Crystal & Symmetry & System & Functional & Remark & Result & measured \\
\hline
SrNi5 & P6/mmm & on the lattice of LaNi5 & DFT (PBEsol) & - & nearest-neighbor distance averaged over all atoms 2.491 Å; average of the 18 shortest interatomic distances from the Sr site 3.045 Å & - \\
L10 MnGa & P4/mmm & - & DFT-LDA & - & mean density of states in a window of roughly ±0.2 eV centred on E$_F$ 0.533 states/eV per atom; mean Fermi speed 4.706 10⁵ m/s; degree of spin polarisation around E$_F$ -30.43 %; largest local magnetic moment (spin contribution) 2.206 μ_B & - \\
magnesium titanium trioxide (MgTiO$_3$) & - & two-dimensional structure & DFT (PBEsol) & - & electron affinity χ 1.65 eV & - \\
WMo2Si6 & C222 & -4.5% uniaxial strain along [010], other dimensions held & DFT (PBEsol) & - & nearest-neighbor distance averaged over all atoms 2.513 Å; smallest first-neighbour distance of molybdenum 2.516 Å; longest Mo bond length in the first coordination shell 2.637 Å & - \\
ZnGePAs & P3m1 & - & PBEsol+D3(BJ) & - & mean density of states in a window of roughly ±0.2 eV centred on E$_F$ 0.107 states/eV per atom & - \\
Hg$_6$S$_2$Se$_3$Te & P3m1 & under biaxial strain of +2% in the (0001) plane & HSE06 hybrid DFT & - & calculated band gap 0.00 eV & - \\
2H-gallium monoarsenide & - & under uniaxial strain of +3.6% in the [11$\bar{2}$0] direction & DFT (PBE) & - & energy relative to the unstrained structure 9.150 meV per atom; uniaxial stress (tension positive) 3.311 GPa & - \\
InAlP$_2$ & P3m1 & under biaxial strain of +1% in the (11$\bar{2}$0) plane & DFT (PBEsol) & - & energy relative to the unstrained structure 2.054 meV per atom; average in-plane stress (σ$_{xx}$ + σ$_{yy}$)/2 (tensile > 0) 1.459 GPa & - \\
α-MnAs & P63/mmc & - & LAK & doubtful: it includes the strain energy of another functional's geometry & E$_f$ -0.27 eV atom⁻¹ & formation enthalpy -56.91 kJ/mol (powder) \\
KLaZr$_2$O$_6$ & Fm$\bar{3}$m & - & LDA+U & - & G$_{Hill}$ 94.68 GPa; E$_{VRH}$ 242.2 GPa; elastic modulus C$_{11}$ 378.6 GPa; elastic modulus C$_{12}$ 84.40 GPa; elastic modulus C$_{44}$ 69.97 GPa & - \\
SiGe$_2$C & R3m & - & DFT (PBEsol) & - & volume 15.4 Å^3/atom & - \\
half-Heusler yttrium palladium bismuthide & F$\bar{4}$3m & - & DFT (PBEsol) & - & volume 24.3 Å^3/atom & - \\
FeNiB$_2$ & Amm2 & under biaxial strain of -1.2% in the (001) plane & DFT (PBE) & - & longest Fe bond length in the first coordination shell 2.135 Å; strain along the (001) plane normal 0.956 % & - \\
SnSiO$_4$ & Cmmm & +1% strain along the [100] axis, no transverse cell relaxation & DFT-LDA & - & energy relative to the unstrained structure 1.542 meV per atom; uniaxial stress (tension positive) 5.378 GPa & - \\
Sn3Si5 & R3m & - & MACE-MPA-0 (machine-learned potential) & - & volume 25.7 Å^3/atom & - \\
Nb7Co6 & R-3m & +1.5% biaxial strain in the (0001) plane, other dimensions held & PET-OMat-S (machine-learned potential) & - & energy relative to the unstrained structure 8.270 meV per atom; average in-plane stress (σ$_{xx}$ + σ$_{yy}$)/2 (tensile > 0) 5.975 GPa & - \\
TiV$_2$NbO$_8$ & Cmm2 & - & DFT (PBE) & - & unit-cell edge length a 6.565 Å; unit-cell edge length b 6.615 Å; c-axis lattice parameter 5.932 Å; theoretical density 4.778 g/cc; nearest-neighbor distance averaged over all atoms 1.920 Å & - \\
Ge$_7$Si & Amm2 & shear strain of +6.75% between the [001] and [100] directions & GFN1-xTB (tight binding) & - & lowest zone-center optical phonon frequency (negative if imaginary) 49.33 cm⁻¹ & - \\
AlWN2 & R-3m & - & DFT (PBEsol) & - & theoretical density 10.93 g/cc; nearest-neighbor distance averaged over all atoms 2.045 Å; unit-cell edge length a 2.827 Å; c-axis lattice parameter 15.72 Å; average of the 6 shortest interatomic distances from the W site 2.202 Å & - \\
stannite Cu2CdSnSe4 & I-42m & - & DFT (PBEsol) & - & lowest zone-center optical phonon frequency (negative if imaginary) 45.44 cm⁻¹ & - \\
Li2BiNbO6 & R-3 & - & DFT (PBE) & - & electron band mass 0.74 m₀ & - \\
Fe$_4$SbAs & F$\bar{4}$3m & - & DFT (PBE) & - & largest local magnetic moment (spin contribution) 2.550 μ_B & - \\
SiO2 & Ama2 & - & DFT (PBEsol) & - & unit-cell edge length a 8.356 Å; unit-cell edge length b 8.860 Å; c-axis lattice parameter 5.028 Å; theoretical density 2.144 g/cc; nearest-neighbor distance averaged over all atoms 1.619 Å; smallest first-neighbour distance of silicon 1.619 Å & SiO2 (phase not stated): density 2.65 g/cm³ (crystalline) \\
L12 AuCu$_3$ & - & using the PdCu$_3$ cell parameters & PW91 & - & B$_0$ 213 GPa & unstrained AuCu3 (Pm-3m): bulk modulus 152 GPa \\